Computed values

rhombohedral GaS (space group R-3m, rhombohedral) by LDA -> volume per atom 20.9 Å³/atom [experimental value: GaS (P63/mmc): volume 21.57 Å³/atom (diffraction)]
tetragonal NbO2 (space group I4_1/amd, tetragonal) by WC -> volume per atom 11.7 Å³/atom [experimental value: NbO2 (I41/a): volume 11.72 Å³/atom (diffraction)]
trigonal W4S7Se (space group P3m1, trigonal), (0001) biaxial strain, ε = -0.5% by PET-MAD-S 1.6+D3(BJ) (machine-learned potential) -> volume per atom 18.1 Å³/atom
hexagonal WPCl (space group P-6m2, hexagonal) by PBE+D3(BJ) -> volume per atom 16.9 Å³/atom
cubic perovskite BaTiO3 by SevenNet-l3i5 (machine-learned potential) -> volume per atom 13.1 Å³/atom [experimental value: volume 13.61 Å³/atom (diffraction)]
Fe3Co2Ni (space group P4/mmm) by MEAM (force field) -> volume per atom 11.6 Å³/atom
hexagonal InGa2As3 (space group P6_3mc, hexagonal) by PET-OMat-S+D3(BJ) (machine-learned potential) -> volume per atom 24.8 Å³/atom
tetragonal Pb2ZrNbO6 (space group P4/mmm, tetragonal), at 8 GPa by LDA -> volume per atom 13.0 Å³/atom
trigonal VWN2 (space group P-3m1, trigonal) by PBE -> volume per atom 9.5 Å³/atom
Ge4S2SeTe (space group Pm), +2% biaxial strain in the (001) plane by rev-vdW-DF2 -> volume per atom 24.4 Å³/atom
tetragonal RuCoNiSi6 (space group I4mm, tetragonal), at 1.5 GPa by PBEsol -> volume per atom 13.2 Å³/atom
hexagonal K3Sb (space group P6_3/mmc, hexagonal) by PET-OMat-S (machine-learned potential) -> volume per atom 44.2 Å³/atom [experimental value: volume 42.02 Å³/atom (diffraction)]
cubic TaW3 (space group Pm-3n, cubic), (110) biaxial strain, ε = +1% by PET-OMAD-S (machine-learned potential) -> volume per atom 16.6 Å³/atom
hexagonal YMn6Sn6 (space group P6/mmm, hexagonal), under uniaxial strain of +1.2% in the [0001] direction by PBE -> volume per atom 18.0 Å³/atom
trigonal ScGe2SbTe5 (space group P3m1, trigonal) by rev-vdW-DF2 -> volume per atom 29.2 Å³/atom
orthorhombic LiCuS2 (space group Pnnm, orthorhombic), (010) biaxial strain, ε = -1.5% by vdW-DF2 -> volume per atom 18.1 Å³/atom
orthorhombic CoNi2Si6 (space group Immm, orthorhombic) by GFN1-xTB (tight binding) -> volume per atom 14.4 Å³/atom
hexagonal diamond Si (space group P6_3/mmc, hexagonal), (0001) biaxial strain, ε = -0.75% by MACE-MPA-0 (machine-learned potential) -> volume per atom 20.3 Å³/atom [experimental value: unstrained Si (Fd-3m): volume 20.02 Å³/atom (298 K, diffraction)]
Ag2In (space group P63/mmc) by SevenNet-l3i5 (machine-learned potential) -> volume per atom 19.9 Å³/atom
trigonal Pb2MgS2Se (space group P-3m1, trigonal) by rev-vdW-DF2 -> volume per atom 25.0 Å³/atom
trigonal Rb2HfF6 (space group P-3m1, trigonal) by PET-OMat-S (machine-learned potential) -> volume per atom 18.4 Å³/atom [experimental value: volume 17.43 Å³/atom (diffraction)]
cubic NaBaLaTeO6 (space group F-43m, cubic) by SevenNet-l3i5 (machine-learned potential) -> volume per atom 14.2 Å³/atom
hexagonal Al2B2N2AsP (space group P-6m2, hexagonal) by PBE+D3(BJ) -> volume per atom 14.5 Å³/atom
trigonal WCrS2Se2 (space group P3m1, trigonal) by PET-MAD-S 1.6+D3(BJ) (machine-learned potential) -> volume per atom 18.5 Å³/atom
tetragonal La2FeAlO6 (space group P4/mmm, tetragonal) by PBE -> volume per atom 11.3 Å³/atom
trigonal AuCuSn2 (space group P3m1, trigonal), (0001) biaxial strain, ε = -3.6% by optB88-vdW -> volume per atom 20.9 Å³/atom
Mo2Ti2Si3Ge (space group Pm) by PBEsol -> volume per atom 14.8 Å³/atom
rhombohedral In3GaO6 (space group R3, rhombohedral) by PET-OMat-S (machine-learned potential) -> volume per atom 12.4 Å³/atom
ZnSnSSe (space group P4/mmm) by PBE -> volume per atom 22.3 Å³/atom
orthorhombic CrMoO6 (space group Imma, orthorhombic), at 4.5 GPa by r2SCAN -> volume per atom 13.0 Å³/atom
trigonal Pb3SeTe2 (space group P-3m1, trigonal), at 2 GPa by PBE -> volume per atom 32.0 Å³/atom
MgZnSi2N4 (space group Pc), +2% biaxial strain in the (001) plane by PET-MAD-S 1.6+D3(BJ) (machine-learned potential) -> volume per atom 10.6 Å³/atom